With DFT-PBEsol, we obtain for the (112̄0) CaLaPTe surface (space group R3m, rhombohedral) (6.5 Å film) an IP of 3.67 eV. Calculations on the (110) surface of SnSiGe2 (space group Imm2) (7.8 Å film, hydrogen-capped) with DFT (LDA) yield an EA of 3.50 eV. Calculations on the (100) facet of indium aluminum antimonide InAlSb₂ (space group P4̄m2, tetragonal) (20.2 Å film) with PBEsol+D3 yield an EA of 3.84 eV. Calculations on Sn₂GeSi (space group P2₁/m, monoclinic) with DFT (r2SCAN) yield an E_form of 0.08 eV/atom. Calculations on sulfur substituting for bromine (S_Br) in NaHClBr (space group Cm, monoclinic) (1 in 9) with DFT (r2SCAN) yield a total spin magnetic moment of the cell of 1 Bohr magnetons and a largest local magnetic moment (spin contribution) of 0.439 Bohr magnetons. With N12, we obtain for the manganese iron gallium carbide Mn₂Fe₄Ga₂C (space group P4/mmm, tetragonal) a N(E) within ~0.4 eV of EF of 0.802 states/eV per atom, a spin polarisation of the electronic states near the Fermi level of -41.28 % and a largest local magnetic moment (spin contribution) of 2.197 Bohr magnetons. With DFT-PBEsol, we obtain for a thin (101)-oriented layer of cadmium oxide (about 10 Å thick, with Zn for the outermost Cd) an IP of 5.77 eV. Experiment gives undoped BN (zincblende, F-43m) a band gap of 6.4 eV (300 K). With DD-RSH-CAM, we obtain for antimony substituting for boron (Sb_B) in c-boron nitride (1 in 27) a calculated maximum gap around the Fermi energy of 4.872 eV. With hybrid DFT (HSE06), we obtain for Co2Pd (space group P-62m) (remark: doubtful: the cells may be in different spin or electronic states, so their differences needn't come from the stated change) a N(E) within ~0.2 eV of EF of 0.356 states/eV per atom, a spin polarisation of the electronic states near the Fermi level of -39.14 % and a largest local magnetic moment (spin contribution) of 2.181 Bohr magnetons. As measured, UB12 (Fm-3m) has a volume of 8.01 Å³/atom (diffraction). With PET-OMat-S (machine-learned potential), we obtain for uranium dodecaboride (space group Fm3̄m, cubic) a volume per atom of 7.9 Å3/atom. Calculations on a neutral N vacancy in NbN (space group P-62m) (36-atom cell, N-rich) with mBEEF (remark: doubtful: it includes the strain energy of another functional's geometry) yield a defect formation energy of 3.38 eV. Calculations on the Pd-Au-In compound Pd₄Au₃In₂ (space group C2/m, monoclinic) with DFT-PBEsol yield a N(E) within ~0.2 eV of EF of 0.323 states/eV per atom, a shear modulus (VRH average) of 38.66 GPa, a Hill-averaged Young's modulus of 107.6 GPa, a Poisson's ratio (Hill) of 0.391, an aggregate compressional wave velocity VP of 3.931 km/s and a transverse acoustic velocity vT in polycrystalline form of 1.661 km/s. Calculations on P substituting for Se (site 2 of 3) in HgZn5Se3Te3 (space group P3m1) (1 in 12) with hybrid DFT (HSE06) yield a substitutional energy of 2.35 eV. With hybrid DFT (HSE06), we obtain for the (110) surface of Fr2NiCl6 (space group Fm-3m) (14.5 Å film) an EA of 5.52 eV. Calculations on Pd5SnTe2 (space group I4/mmm) with rVV10 yield a bulk modulus of 55 GPa. Calculations on YInGeS₄ (space group P2₁, monoclinic) with hybrid DFT (HSE06) yield a calculated maximum gap around the Fermi energy of 1.993 eV and a calculated electronic gap between occupied and empty levels of 1.993 eV. With DFT-PBEsol, we obtain for the (110) facet of potassium palladium cobalt sulfide K₂Pd₂CoS₄ (space group Fmmm, orthorhombic) (5.3 Å film) an electron work function of 3.23 eV. Calculations on Be substituting for Zn in ZnAl2O4 spinel (space group Fd-3m) (1 in 8) with M06-SX yield a calculated maximum gap around the Fermi energy of 6.715 eV and a calculated electronic gap between occupied and empty levels of 6.715 eV. With DFT-PBEsol, we obtain for the Sc-Pd-Cu compound Sc₃Pd₂Cu (space group P4/mmm, tetragonal) a volume per atom of 17.1 Å3/atom. Calculations on the (100) facet of Sc-Zr-In compound ScZr₂In₃ (space group Cmmm, orthorhombic) (4.4 Å film) with DFT (r2SCAN) yield a surface formation energy of 1.26 J/m2. With DFT (LDA), we obtain for nickel substituting for silicon (Ni_Si) in dicobalt silicide (space group Pnma, orthorhombic) (1 in 8) a N(E) within ~0.4 eV of EF of 1.163 states/eV per atom, a spin polarisation of the electronic states near the Fermi level of -19.43 %, a total spin magnetic moment of the cell of 8.226 Bohr magnetons and a largest local magnetic moment (spin contribution) of 0.830 Bohr magnetons. With vdW-DF-C09, we obtain for the (110) facet of Ta-Pt compound Ta₂Pt (space group I4/mmm, tetragonal) (9.9 Å film) (remark: doubtful: it includes the strain energy of another functional's geometry) a surface formation energy of 3.33 J/m2. With hybrid DFT (HSE06), we obtain for RbGeFBr₂ (space group P2₁/m, monoclinic) an a-axis lattice constant of 5.695 angstrom, a b lattice parameter of 8.165 angstrom and a c-axis lattice parameter of 8.205 angstrom. With DFT (r2SCAN), we obtain for the (010) In₂PSb surface (space group Cm, monoclinic) (6.6 Å film) an IP of 5.09 eV.